Simulation summary

Crystal & Space group & lab value & Theory & Result \\
\hline
NdN & Fm-3m & formation enthalpy -327 kJ/mol (rock salt) & PBE0 & enthalpy of formation -1.47 eV per atom \\
hydrated lime (Ca(OH)$_{2}$) & No. 164 & shear modulus 20.9 GPa (single crystal, Brillouin scattering), Young's modulus 52.2 GPa (single crystal, Brillouin scattering), Poisson's ratio 0.225 (portlandite, polycrystal average from single-crystal elastic constants, Brillouin spectroscopy), C11 102.8 GPa (single crystal, Brillouin scattering), C12 32 GPa (portlandite, single crystal, Brillouin spectroscopy), C13 8.4 GPa (portlandite, single crystal, Brillouin spectroscopy) & vdW-DF2 & shear modulus of a randomly oriented polycrystal 20.4 GPa; orientation-averaged Young's modulus 50.8 GPa; aggregate Poisson's ratio 0.243; elastic constant C$_{11}$ 100 GPa; elastic constant C$_{12}$ 30.7 GPa; elastic constant C$_{13}$ 10.4 GPa \\
Pd2ZrSn & Fm-3m & a = 6.561 Å (cubic MnCu2Al-type full Heusler, 300 K, powder XRD) & AM05 & lattice parameter a 6.539 angstrom \\
rock-salt cobaltous oxide & - & a = 4.26 Å (rock-salt) & BEEF-vdW & lattice parameter a 4.285 angstrom \\
galena (lead sulphide) & No. 225 & a = 5.936 Å (cubic, 299 K) & MS2 & lattice parameter a 5.938 angstrom \\
corundum-type dirhodium trioxide & - & a = 5.108, c = 13.87 Å (corundum, low-temperature modification) & revPBE+D3 & lattice parameter a 5.153 angstrom; lattice constant c 13.892 angstrom \\
zinc-blende mercury(II) selenide & No. 216 & volume 27.98 Å³/atom (diffraction) & B3LYP & volume per atom 31.3 A^3/atom \\
K$_{2}$CuNbS$_{4}$ & No. 70 & - & vdW-DF3-opt2 & enthalpy of formation -1.11 eV per atom \\